Within PBEsol+SOC, cubic intermetallic ScFeIrRh [F-43m, cubic] is found to have a net magnetic moment μ of 1.10 μB/atom.

Within DFT-LDA, the (010) surface of IrNi5 [Amm2] (6.4 Å film) is found to have a net magnetic moment μ of 0.65 μB/atom.

tetragonal intermetallic Mn2AlZn [P4/mmm, tetragonal] was studied in r2SCAN meta-GGA, where its net magnetic moment μ equals 1.52 μB/atom.

Within r2SCAN meta-GGA, the (101) facet of Ruddlesden-Popper Fe2Sr3O6 (11.2 Å thin film) (remark: not the ground state) is found to have a net magnetic moment μ of 0.88 μB/atom.

The (101) facet of tetragonal manganese iron boride Mn2FeB2 [P4/mbm, tetragonal] (6.4 Å thin film) was studied in r2SCAN meta-GGA, where its net magnetic moment μ equals 1.48 μB/atom.

Within HSE06 hybrid DFT, the (110) facet of orthorhombic vanadium chromium gallium selenide V2Cr2GaSe8 [Imm2, orthorhombic] (10.1 Å thin film) is found to have a net magnetic moment μ of 0.69 μB/atom.

monoclinic VRb2F2Cl4 [C2/m, monoclinic] was studied in r2SCAN+D3(BJ)-ATM, where its net magnetic moment μ equals 0.11 μB/atom.

tetragonal intermetallic CoNiCu [P4mm, tetragonal] was studied in HSE06 hybrid DFT, where its net magnetic moment μ equals 0.83 μB/atom.

Within r2SCAN meta-GGA, the (110) facet of tetragonal intermetallic Fe2IrAl3 [P4/mmm, tetragonal] (8.2 Å thin film) is found to have a net magnetic moment μ of 0.86 μB/atom.

Within HSE06 hybrid DFT, the (100) facet of monoclinic rubidium magnesium manganese chloride RbMgMnCl6 [C2, monoclinic] (6.5 Å thin film) is found to have a net magnetic moment μ of 0.44 μB/atom.

Within r2SCAN meta-GGA, the (110) facet of tetragonal intermetallic FeZn [P4/mmm, tetragonal] (5.4 Å thin film) is found to have a net magnetic moment μ of 1.29 μB/atom.

Within HSE03, the (110) facet of tetragonal intermetallic Co2PtNi2 [I4/mmm, tetragonal] (5.5 Å thin film) (remark: doubtful: the run may have ended in a false, metastable or unconverged electronic or spin state) is found to have a net magnetic moment μ of 1.26 μB/atom.

The (11-20) surface of NaFeO6I [P312] (7.5 Å film) was studied in DFT (PBEsol), where its net magnetic moment μ equals 0.37 μB/atom.

Within DFT (PBEsol), the (010) facet of monoclinic intermetallic Co3PdNi6 [P2_1/m, monoclinic] (3.5 Å thin film) is found to have a net magnetic moment μ of 1.04 μB/atom.

The (110) facet of tetragonal intermetallic TiFe3Al2 [P4/mmm, tetragonal] (12.2 Å thin film) was studied in DFT (PBEsol), where its net magnetic moment μ equals 0.34 μB/atom.

monoclinic barium gadolinium oxide BaGdO2 [C2/m, monoclinic] was studied in BEEF-vdW, where its net magnetic moment μ equals 1.70 μB/atom.

The (110) facet of tetragonal intermetallic Co4Pt5Cu [P4/mmm, tetragonal] (7.6 Å thin film) was studied in r2SCAN+rVV10, where its net magnetic moment μ equals 1.02 μB/atom.

monoclinic hafnium titanium vanadium selenide HfTiV2Se8 [C2/m, monoclinic] was studied in r2SCAN meta-GGA, where its net magnetic moment μ equals 0.20 μB/atom.

The (11-20) surface of LaCrAs2 [R-3m] (8.0 Å film) was studied in HSE06 hybrid DFT, where its net magnetic moment μ equals 0.76 μB/atom.

tetragonal intermetallic FePt3 [I4/mmm, tetragonal] was studied in DFT-LDA, where its net magnetic moment μ equals 0.94 μB/atom. In experiments on Fe0.25Pt0.75 (alloy, Fm-3m), the saturation moment per atom is 0.94 μB (4.2 K, magnetization).

cubic chromium tin sulfide Cr4SnS8 [F-43m, cubic] was studied in DFT (PBEsol), where its net magnetic moment μ equals 0.88 μB/atom.

The (100) surface of Fe2Pd8Sb [C2/m] (6.7 Å film) was studied in DFT (PBEsol), where its net magnetic moment μ equals 0.78 μB/atom.

Within HISS, the (001) facet of tetragonal intermetallic Co4Ni5 [I4/mmm, tetragonal] (3.5 Å thin film) (remark: doubtful: the run may have ended in a false, metastable or unconverged electronic or spin state) is found to have a net magnetic moment μ of 1.56 μB/atom.

InMnI3 [C2/m] was studied in BEEF-vdW (remark: not the ground state), where its net magnetic moment μ equals 1.00 μB/atom.

Within r2SCAN meta-GGA, the (100) facet of tetragonal intermetallic U2Ir2Sn [P4/mbm, tetragonal] (7.6 Å thin film) is found to have a net magnetic moment μ of 0.82 μB/atom.

The (110) facet of cubic europium ruthenium hydride Eu2RuH6 [Fm-3m, cubic] (10.4 Å thin film) was studied in r2SCAN meta-GGA, where its net magnetic moment μ equals 1.56 μB/atom.

The (010) surface of CrZrTaC3 [Imm2] (8.9 Å film) was studied in WC, where its net magnetic moment μ equals 0.33 μB/atom.

The (001) facet of triclinic intermetallic Fe4PdNi7 [P-1, triclinic] (12.3 Å thin film) was studied in DFT (PBEsol), where its net magnetic moment μ equals 1.33 μB/atom.

Within r2SCAN+rVV10, monoclinic lanthanum nickel ruthenium oxide La2NiRuO6 [P2_1/c, monoclinic] is found to have a net magnetic moment μ of 0.40 μB/atom.

The (110) facet of tetragonal intermetallic Zr2CrZn [P4/mmm, tetragonal] (6.9 Å thin film) was studied in r2SCAN meta-GGA (remark: doubtful), where its net magnetic moment μ equals 0.49 μB/atom.

GdYSc2O6 [Pmn21] was studied in HSE06 hybrid DFT, where its net magnetic moment μ equals 0.70 μB/atom.

The (10-10) facet of hexagonal intermetallic GdOs2 [P6_3/mmc, hexagonal] (9.1 Å thin film) was studied in r2SCAN meta-GGA (remark: doubtful), where its net magnetic moment μ equals 2.27 μB/atom.